First-principles data

formula  symmetry  case  method  remark  result  observed
spinel magnesium thioaluminate  -  (110) surface  r2SCAN meta-GGA  may be polar  specific surface energy 0.79 J m-2  -
SrI2 (strontium iodide)  #164  -  r2SCAN+rVV10  -  enthalpy of formation -1.93 eV atom⁻¹  SrI2 (Pbca): formation enthalpy -562 kJ/mol (quoted from a thermochemical compilation)
TeSeO  #4  -  r2SCAN+rVV10  -  theoretical density 5.55 g/cc; energy above the convex hull of competing phases 23 meV atom⁻¹  -
Sr2Mg12Sn7  #139  -  r2SCAN meta-GGA  -  volume per atom 26.9 Å³/atom  -
Be3B2C  Pnma  -  r2SCAN meta-GGA  -  theoretical density 2.23 g/cc; energy above the convex hull of competing phases 94 meV atom⁻¹; energy of cohesion 5.34 eV atom⁻¹  -
Y2PtAs2  #194  -  r2SCAN meta-GGA  -  theoretical density 7.83 g/cc; energy above the convex hull of competing phases 13 meV atom⁻¹; energy of cohesion 5.47 eV atom⁻¹; density of states at the Fermi level 0.20 per eV per atom  -
Ti4CrAl15  I4/m  -  DFT (PBEsol)  -  modulus of elasticity in shear 94 GPa; E-modulus 223 GPa  -
Li2Cr3Si3  #193  -  r2SCAN meta-GGA  -  theoretical density 4.08 g/cc; energy of cohesion 3.53 eV atom⁻¹; density of states at the Fermi level 0.343 per eV per atom  -
Zn4SiN4  #61  -  r2SCAN meta-GGA  -  volume per atom 11.5 Å³/atom  -
Bi2O2(SO4)  C2/c  -  r2SCAN+rVV10  -  volume per atom 12.9 Å³/atom  -
MgV2O3  #139  -  r2SCAN+U  -  theoretical density 4.88 g/cc; energy above the convex hull of competing phases 17 meV atom⁻¹  -
CuFeO2 (cuprous ferrite)  #88  -  HSE06 hybrid DFT  -  largest site-resolved magnetic moment 3.76 μB; magnetization 0.00 T; ferromagnetic stabilization energy relative to the lowest competing magnetic order -237 meV per magnetic atom  CuFeO2 (delafossite, rhombohedral, R-3m): saturation moment per atom 1.25 μB (powder, in a saturating field, 8 K, pulsed-field magnetization); CuFeO2 (R-3m): ordered moment 4.4 μB (for Fe, by neutron diffraction)